First-principles data

formula	symmetry	case	lab value	theory	remark	volume per atom [Å3/atom]
AlGaP$_{2}$	Cm	-	-	PET-MAD-S 1.6 (machine-learned potential)	-	20
hP12-tungsten diboride	P6$_{3}$/mmc	P = 8 GPa	WB2 (P63/mmc) at ambient pressure: volume = 8.91 Å³/atom (diffraction)	DFT-PBEsol	-	9
Al$_{2}$In$_{3}$As$_{5}$	Cm	-	-	DFT-PBE	-	27
W$_{2}$HfN$_{3}$	P$\bar{3}$m1	-	-	PET-OMAD-S (machine-learned potential)	-	10
alpha-germanium monotelluride	-	-	GeTe (Fm-3m): volume = 26.81 Å³/atom (diffraction)	PET-OMat-S (machine-learned potential)	-	28
NbTaP$_{2}$	Imm2	-	-	PET-MAD-S 1.6+D3(BJ) (machine-learned potential)	-	16
LuTaO$_{4}$ (lutetium orthotantalate)	P2/c	+1.5% uniaxial deformation along [100]	unstrained LuTaO4 (P2/c): volume = 11.92 Å³/atom (diffraction)	MACE-MPA-0 (machine-learned potential)	doubtful: this method may have relaxed the cell to another structure than the given one	13
Hf$_{2}$SrBaO$_{6}$	P4/mmm	-1% uniaxial deformation along [110]	-	DFT-PBE	-	14
AuLi$_{2}$Cl$_{3}$	P$\bar{3}$m1	-	-	SevenNet-l3i5 (machine-learned potential)	-	19
SiGe7	P-43m	-	-	MACE-MPA-0 (machine-learned potential)	-	23
CdS (cadmium(II) sulfide)	P6$_{3}$mc	+0.75% uniaxial deformation along [0001]	unstrained CdS (F-43m): volume = 24.81 Å³/atom (diffraction)	DFT-PBEsol	-	25
CuAu-ordered Ga$_{2}$PAs	-	-	-	SevenNet-0 (machine-learned potential)	-	22
GeAl$_{2}$SiO$_{6}$	P$\bar{6}$m2	P = 3 GPa	-	revPBE	-	11
PdCoRu$_{2}$Si$_{8}$	R$\bar{3}$m	-	-	DFT-PBEsol	-	15
rock salt strontium monotelluride	-	-	-	MACE-MPA-0 (machine-learned potential)	-	38
YFe$_{2}$Si$_{2}$	I4/mmm	-	-	DFT-PBEsol	-	14
K3MoF6	Fm-3m	at 15 GPa	-	DFT-PBEsol	-	15
hcp Ta	P63/mmc	-	Ta (P-421m): volume = 18.41 Å³/atom (diffraction)	PET-OMAD-S (machine-learned potential)	-	18
TaNbO5	P21/m	-	-	SevenNet-l3i5 (machine-learned potential)	-	14
Cr$_{2}$ThB$_{6}$	Immm	-1% uniaxial deformation along [001]	unstrained Cr2ThB6 (Immm): volume = 9.67 Å³/atom (diffraction)	DFT-PBEsol	-	9
InZr$_{2}$C MAX phase	-	(0001)-plane biaxial strain: +2%	-	PET-MAD-S 1.6 (machine-learned potential)	-	19
C40 chromium disilicide	-	-	volume = 12.02 Å³/atom (diffraction)	DFT-PBE	-	12
Ir4ZrGa3	Im-3m	-	-	LAK	-	15
TaNb3As2P2	Pmm2	+1.2% uniaxial strain along [001]	-	PET-OMat-S (machine-learned potential)	-	17
cubic perovskite MoCaO$_{3}$	-	P = 2 GPa	MoCaO3 (Pnma) at ambient pressure: volume = 11.84 Å³/atom (diffraction)	rev-vdW-DF2	-	12
Zn$_{3}$CdO$_{4}$	P3m1	-	-	SevenNet-0 (machine-learned potential)	-	13
Ta$_{6}$ZrC$_{7}$	R$\bar{3}$m	-	-	PET-OMAD-S (machine-learned potential)	-	11
CuPdCoMn	Pmm2	-	-	DFT-PBE	-	13
Sn$_{3}$GeO$_{8}$	C2/m	(010)-plane biaxial strain: +4.5%	-	rigid-ion Morse (force field)	-	12
CoMnSr$_{2}$O$_{6}$	P4/mmm	(100)-plane biaxial strain: -0.8%	-	DFT (LDA)	-	10
ordered In₀.₇₅Ga₀.₁₂₅Al₀.₁₂₅N	P3m1	-1.5% strain applied along the [0001] axis	-	GFN1-xTB (tight binding)	-	16
CsAsTe$_{2}$	P4/mbm	-	-	PET-MAD-S 1.6 (machine-learned potential)	-	40